Calculated properties

KNaAu₂O₄ [C2/m, monoclinic]; HSE06 hybrid DFT; calculated band gap Eg 3.02 eV
GaTeBr [P3̄m1, trigonal]; HSE06 hybrid DFT; calculated band gap Eg 2.33 eV
K₂PtP₂ [Cmcm, orthorhombic]; HSE06 hybrid DFT; calculated band gap Eg 1.31 eV
SrCuSi₂O₆ [I4/m, tetragonal]; r2SCAN meta-GGA; calculated band gap Eg 1.99 eV
Lu₂Mg₁₇ [R3̄m, rhombohedral]; r2SCAN meta-GGA; calculated band gap Eg 0.00 eV
MnRhIrSi [F4̄3m, cubic]; r2SCAN meta-GGA; calculated band gap Eg 0.00 eV
Cs2ZnCl2F2 [Cmcm]; r2SCAN+rVV10; calculated band gap Eg 5.11 eV
CeNbO₄ [C2/c, monoclinic]; HSE06 hybrid DFT; calculated band gap Eg 2.84 eV [expt.: optical gap 3.25 eV (from a fit with excitons, not a Tauc plot, at room temperature, by diffuse reflectance, on a powder)]
NaNiMn₂O₆ [Cm, monoclinic]; DFT (PBE); calculated band gap Eg 0.32 eV
RuP₄ [C222₁, orthorhombic]; HSE06 hybrid DFT; calculated band gap Eg 1.52 eV [expt.: RuP4 (r, CdP4 type, P21/c): band gap 0.38 eV (powder, 300 to 500 K, thermal gap, twice the resistivity activation energy, resistivity vs temperature)]
GaIrSe [Pmn21]; r2SCAN meta-GGA; calculated band gap Eg 0.60 eV
wurtzite AlP [P63mc]; HSE06 hybrid DFT; calculated band gap Eg 2.66 eV [expt.: AlP (F-43m): band gap 2.45 eV (300 K, indirect)]